First-principles data

MACE-MPA-0 (machine-learned potential) run on Ta₂Co₃Al₃ in P4mm, No. 99 (remark: without LO-TO splitting) finished: highest zone-center phonon frequency = 346 cm-1
PET-OMat-S (machine-learned potential) run on Y₂Pt₄MgGa in P3̄m1, No. 164 (remark: without LO-TO splitting) finished: highest zone-center phonon frequency = 297 cm-1
MACE-MPA-0 (machine-learned potential) run on Ru₄Ni₅ in I4/mmm, No. 139 (remark: without LO-TO splitting) finished: highest zone-center phonon frequency = 220 cm-1
DFT (PBEsol) run on PuAl₂ in Fd3̄m, No. 227 (remark: not the ground state; without LO-TO splitting) finished: highest zone-center phonon frequency = 426 cm-1
PET-OMat-S (machine-learned potential) run on Rb₂FeSe₂ in Ibam, No. 72 (remark: without LO-TO splitting) finished: highest zone-center phonon frequency = 217 cm-1
DFT (PBEsol) run on Al₃AsS₃ in Cm, No. 8 (remark: without LO-TO splitting) finished: highest zone-center phonon frequency = 502 cm-1
SevenNet-0 (machine-learned potential) run on NaBeBi in P4/nmm (remark: without LO-TO splitting) finished: highest zone-center phonon frequency = 343 cm-1
WC run on wurtzite InN in P63mc (remark: without LO-TO splitting) finished: highest zone-center phonon frequency = 564 cm-1; vs measured: InN (F-43m): highest zone-centre phonon 457 cm⁻¹ (film, Raman scattering)
DFT (PBEsol) run on La₄TaAs₂Te in P2/m, No. 10 (remark: without LO-TO splitting) finished: highest zone-center phonon frequency = 177 cm-1
SG4 run on La₂NOCl in P3m1, No. 156 (remark: without LO-TO splitting) finished: highest zone-center phonon frequency = 508 cm-1
DFT (PBEsol) run on RuBi₂AlO₆ in R3̄, No. 148 (remark: without LO-TO splitting) finished: highest zone-center phonon frequency = 676 cm-1
DFT (PBEsol) run on Fe₃Co₃Ni₂ in Fmmm, No. 69 (remark: without LO-TO splitting) finished: highest zone-center phonon frequency = 322 cm-1
MACE-MPA-0 (machine-learned potential) run on NpFe2Si2 in I4/mmm, +1.5% biaxial strain in the (001) plane (remark: without LO-TO splitting) finished: highest zone-center phonon frequency = 362 cm-1
PET-MAD-S 1.6+D3(BJ) (machine-learned potential) run on C₂₈H₁₂F₄N₄O₂S₂ in P1̄, No. 2, 4 GPa (remark: without LO-TO splitting) finished: highest zone-center phonon frequency = 3235 cm-1
PET-OMAD-S (machine-learned potential) run on LiAlS₂ (lithium aluminum disulfide) in I4̄2d, No. 122 (remark: without LO-TO splitting) finished: highest zone-center phonon frequency = 430 cm-1
PET-OMat-S (machine-learned potential) run on Yb₂FeH₆ in Fm3̄m, No. 225 (remark: without LO-TO splitting) finished: highest zone-center phonon frequency = 1423 cm-1
DFT (PBEsol) run on rock-salt BaS in Fm-3m, +2.4% biaxial strain in the (111) plane (remark: without LO-TO splitting) finished: highest zone-center phonon frequency = 139 cm-1; vs measured: unstrained BaS (Fm-3m): highest zone-centre phonon 150 cm⁻¹ (infrared reflection TO mode)
SevenNet-l3i5 (machine-learned potential) run on Ta₂Ni₂Au in P4/mbm, No. 127 (remark: without LO-TO splitting) finished: highest zone-center phonon frequency = 299 cm-1
DFT (PBEsol) run on Nb₃Ru₂Mo₃ in Immm, No. 71 (remark: without LO-TO splitting) finished: highest zone-center phonon frequency = 262 cm-1
rVV10 run on C₈H₄N₂S₂ in P2₁/c, No. 14 (remark: without LO-TO splitting) finished: highest zone-center phonon frequency = 3136 cm-1
DFT (PBEsol) run on Ta7Co in Im-3m (remark: without LO-TO splitting) finished: highest zone-center phonon frequency = 194 cm-1
DFT (PBEsol) run on Cd₂As₂O₇ (cadmium pyroarsenate) in P1̄, No. 2 (remark: without LO-TO splitting) finished: highest zone-center phonon frequency = 905 cm-1
HISS run on Ca₃Ag₂In in P4/mmm, No. 123 (remark: without LO-TO splitting) finished: highest zone-center phonon frequency = 175 cm-1
rVV10 run on C26H16Se2 in P2/c (remark: without LO-TO splitting) finished: highest zone-center phonon frequency = 3111 cm-1